First-principles data

r²SCAN gives Hf$_{8}$Zn [I4/mmm] a density of states within about 0.2 eV of the Fermi level of 0.881 states/eV per atom.
r²SCAN predicts that HfZrB$_{4}$ [P6/mmm] has a density of states within about 0.2 eV of the Fermi level of 0.099 states/eV per atom.
SCAN+rVV10 gives Ba2NiO2F2 [I4/mmm] a density of states within about 0.2 eV of the Fermi level of 0.275 states/eV per atom, a spin polarisation near the Fermi level of -66.84 % and a largest spin moment on one atom of 1.048 μB.
r²SCAN predicts that MoZrCN [P4mm] has a density of states within about 0.2 eV of the Fermi level of 0.538 states/eV per atom.
SCAN gives BaSbO$_{3}$ [Pm-3m] (at 2 GPa) a density of states within about 0.2 eV of the Fermi level of 0.135 states/eV per atom.
PBEsol gives Ru$_{3}$Ir [Pmm2] a density of states within about 0.2 eV of the Fermi level of 0.789 states/eV per atom and a mean Fermi velocity of 5.931 10⁵ m/s.
SCAN+rVV10 gives LuScSb [I4/mmm] a density of states within about 0.2 eV of the Fermi level of 1.105 states/eV per atom.
LDA gives Y4Co4Ga [C2/m] a density of states within about 0.2 eV of the Fermi level of 0.930 states/eV per atom.
optPBE-vdW predicts that L12 Fe$_{3}$Ga (+1.5% uniaxial strain along [111]) has a density of states within about 0.2 eV of the Fermi level of 0.517 states/eV per atom, a mean Fermi velocity of 2.741 10⁵ m/s, a spin polarisation near the Fermi level of -35.27 %, a largest spin moment on one atom of 2.363 μB, an energy relative to the unstrained cell of 2.168 meV/atom and a uniaxial stress, positive in tension of 4.003 GPa. In the lab, unstrained Fe3Ga (Fm-3m) shows an ordered moment of 2.5 μB (for Fe).
PBEsol gives Hf3TiN2 [Amm2] (-1% biaxial strain in the (001) plane) a density of states within about 0.2 eV of the Fermi level of 0.434 states/eV per atom, an energy relative to the unstrained cell of 4.522 meV/atom and a mean in-plane stress, positive in tension of -5.047 GPa.
HISS gives TaMoRuCo$_{4}$Rh [Amm2] (+3% uniaxial strain along [100], other dimensions held) a density of states within about 0.2 eV of the Fermi level of 0.366 states/eV per atom.
r²SCAN gives CoGaAl [P4$_{2}$/mmc] (+3% uniaxial strain along [001], other dimensions held) a density of states within about 0.2 eV of the Fermi level of 0.485 states/eV per atom, an energy relative to the unstrained cell of 12.55 meV/atom and a uniaxial stress, positive in tension of 8.970 GPa.
rev-vdW-DF2 predicts that RbMnAs [P4/nmm] (remark: doubtful: this method may have relaxed the cell to another structure than the given one) has a density of states within about 0.2 eV of the Fermi level of 0.430 states/eV per atom, a largest spin moment on one atom of 3.279 μB, a magnetocrystalline anisotropy (positive for an easy axis) of 0.092 meV/atom, a magnetocrystalline anisotropy per volume (positive for an easy axis) of 0.483 MJ/m³ and an orbital moment of the most magnetic element of 0.023 μB. Experimentally, it has an ordered moment of 4.05 μB (powder, for Mn, 10.6 K, neutron diffraction).
r²SCAN predicts that Rb$_{2}$HgF$_{6}$ [Fm-3m] (-0.8% uniaxial strain along [001]) (remark: doubtful: the average over energy may be far from the value at the Fermi level itself, and can even change the other way) has a density of states within about 0.2 eV of the Fermi level of 0.958 states/eV per atom.
PBEsol+U predicts that Sr$_{2}$ZrNbO$_{6}$ [Fm-3m] has a density of states within about 0.2 eV of the Fermi level of 0.202 states/eV per atom.
rev-vdW-DF2 predicts that MoCo$_{4}$Al$_{5}$ [P4/mmm] (+2.4% biaxial strain in the (001) plane) has a density of states within about 0.2 eV of the Fermi level of 0.717 states/eV per atom.